Computed values

We ran DFT-PBEsol on ordered Zr₀.₇₅Hf₀.₂₅N [Cmmm] and found that its DOS within ~0.2 eV of EF is 0.332 states/eV per atom, its Hill-averaged shear modulus GH is 160.9 GPa, its polycrystalline Young's modulus (Hill) is 403.4 GPa, its Voigt-Reuss-Hill Poisson ratio ν_VRH is 0.253, its longitudinal wave velocity of the polycrystalline aggregate is 7.351 km/s and its aggregate shear-wave velocity VS is 4.225 km/s.
When A15 Nb₃Sn [Pm3̄n] (under biaxial strain of +1% in the (001) plane) is calculated with PET-OMAD-S (machine-learned potential), the cell volume per atom is 18 Å³/atom. Experiment gives unstrained Nb3Sn (Pm-3n) a volume of 18.49 Å³/atom (diffraction).
When KLuS₂ [R3̄m] is calculated with DFT-PBEsol, the C13 is 26.37 GPa, the C33 is 85.05 GPa, the C44 is 30.87 GPa, the Voigt-Reuss-Hill Poisson ratio ν_VRH is 0.230, the longitudinal wave velocity of the polycrystalline aggregate is 4.378 km/s and the aggregate shear-wave velocity VS is 2.592 km/s.
When w-BN [P6₃mc] (at 2.5 GPa) is calculated with DFT-PBEsol, the unit-cell edge length a is 2.537 Å, the lattice parameter c is 4.196 Å, the theoretical density is 3.524 g/cc, the mean distance to the closest neighbouring atom is 1.557 Å, the smallest first-neighbour distance of boron is 1.557 Å and the largest B–ligand distance in the first coordination shell is 1.571 Å. Experimentally, BN (wurtzite, P63mc) at ambient pressure has a = 2.54 Å (powder, X-ray diffraction) and a density of 3.49 g/cm³ (296 K).
We ran HSE06@PBE on KS₃Br [R3m] and found that its calculated band gap is 2.8 eV.
When chalcopyrite AgAlS₂ is calculated with DFT-PBEsol, the cell volume per atom is 21 Å³/atom. As measured, it has a volume of 20.80 Å³/atom (diffraction).
When AuGa₂ [Fm3̄m] (uniaxially strained by -1.5% along [001]) is calculated with DFT-PBE, the cell volume per atom is 20 Å³/atom. Experimentally, unstrained AuGa2 (Fm-3m) has a volume of 18.57 Å³/atom (diffraction).
When ordered Al₀.₅Ga₀.₅F₃ [R3̄] is calculated with DFT-PBEsol (remark: doubtful), the Voigt-Reuss-Hill Poisson ratio ν_VRH is 0.035.
We ran mBJ on YScInN₃ [P3m1] and found that its electron effective mass is 0.58 m₀.
We ran WC on wurtzite BP [P63mc] (-3.6% biaxial strain in the (11-20) plane, other dimensions held) and found that its strain energy Es is 48.83 meV per atom and its average in-plane stress (σxx + σyy)/2 (tensile > 0) is -19.54 GPa.
We ran PBE+D3(BJ) on B2 MgAg [Pm-3m] (remark: without LO-TO splitting) and found that its highest Γ-point phonon frequency is 218 cm^-1.
We ran revPBE on rock-salt TiN [Fm3̄m] and found that its DOS within ~0.4 eV of EF is 0.407 states/eV per atom.
When MgBe₂N₂ [P3̄m1] is calculated with HSE06@PBE, the calculated band gap is 5.4 eV.
When GeSi3 [P-4m2] (+1.2% biaxial strain in the (110) plane) is calculated with DFT (r2SCAN), the strain component in the direction normal to (110) is -0.863 %.
When fcc Ca is calculated with DFT (r2SCAN), the cell volume per atom is 43 Å³/atom. When it is measured, the volume is 43.34 Å³/atom (diffraction).
We ran DFT-PBEsol on NbZn₂ [Fd3̄m] and found that its bulk elastic modulus is 160 GPa.
When antifluorite Na2S [Fm-3m] (-1.5% biaxial strain in the (110) plane) is calculated with DFT-PBEsol, the longitudinal wave velocity of the polycrystalline aggregate is 5.453 km/s, the aggregate shear-wave velocity VS is 3.116 km/s and the θD from the mean sound velocity is 365.7 K.
When NaNCO [R3m] (+1.5% (0001) biaxial strain, out-of-plane dimension fixed) is calculated with PBE0@PBE, the calculated band gap is 6.7 eV.
We ran PBE+D3(BJ) on ZnSiN₂ [R3m] (under biaxial strain of -1.5% in the (0001) plane) and found that its unit-cell edge length a is 3.012 Å, its lattice parameter c is 15.71 Å, its theoretical density is 4.904 g/cc, its mean distance to the closest neighbouring atom is 1.771 Å, its smallest first-neighbour distance of silicon is 1.646 Å and its largest Si–ligand distance in the first coordination shell is 1.646 Å.
We ran DFT-PBEsol on ordered NaI₀.₂₅Br₀.₇₅ [Pm3̄m] and found that its electron effective mass is 0.30 m₀.
We ran PET-OMAD-S (machine-learned potential) on Sc₂In [P6₃/mmc] and found that its E_form is -0.4 eV per atom.
We ran DFT-PBEsol on B2 ScRu (under biaxial strain of +1% in the (001) plane) and found that its DOS within ~0.2 eV of EF is 0.913 states/eV per atom, its average band velocity magnitude at EF is 5.235 10⁵ m/s, its directionally averaged bare plasma frequency is 7.402 eV, its ωp (basal plane) is 7.364 eV, its Drude plasma energy ħω_p along the c axis is 7.479 eV and its orientationally averaged ρλ figure of merit is 6.402 10⁻¹⁶ Ω m².
We ran PET-OMAD-S (machine-learned potential) on Ca₂SO [P4/mmm] and found that its cell volume per atom is 18 Å³/atom.
When wurtzite CuCl [P6₃mc] is calculated with GFN1-xTB (tight binding), the cell volume per atom is 21 Å³/atom. Measurements on it find a volume of 21.25 Å³/atom (diffraction).
When SbAlP₂ [P3m1] is calculated with PET-OMAD-S (machine-learned potential), the lowest ω_opt(Γ) (< 0 if imaginary) is 42.82 cm^-1.
When pyrite-type RuS₂ is calculated with PET-OMAD-S (machine-learned potential), the Hill-averaged shear modulus GH is 119.6 GPa, the polycrystalline Young's modulus (Hill) is 291.4 GPa, the C11 is 397.4 GPa, the C12 is 60.05 GPa, the C44 is 94.68 GPa and the Voigt-Reuss-Hill Poisson ratio ν_VRH is 0.218.
We ran PBE+D4 on calcite-type MgCO₃ (under biaxial strain of +0.5% in the (0001) plane) and found that its cell volume per atom is 10 Å³/atom. As measured, unstrained MgCO3 (R-3c) has a volume of 9.31 Å³/atom (297 K, diffraction).
We ran DFT (r2SCAN) on rhombohedral NaN₃ (uniaxially strained by +3% along [0001]) and found that its calculated band gap is 4.3 eV.
We ran DFT (r2SCAN) on rutile-type OsO₂ (at 7.5 GPa) and found that its cell volume per atom is 11 Å³/atom. In experiments on OsO2 (P42/mnm) at ambient pressure, the volume is 10.75 Å³/atom (diffraction).
We ran PET-OMAD-S (machine-learned potential) on NaCl-type HfC (uniaxially strained by +3% along [001]) and found that its lowest ω_opt(Γ) (< 0 if imaginary) is 293.9 cm^-1.
We ran DFT-PBEsol on W₂CoNi [Pmmm] and found that its unit-cell edge length a is 2.635 Å, its lattice parameter b is 3.696 Å, its lattice parameter c is 5.268 Å, its theoretical density is 15.71 g/cc and its mean distance to the closest neighbouring atom is 2.615 Å.
When YScAlN3 [P3m1] (-3% biaxial strain in the (0001) plane, other dimensions held) is calculated with HSEsol, the calculated band gap is 1.1 eV.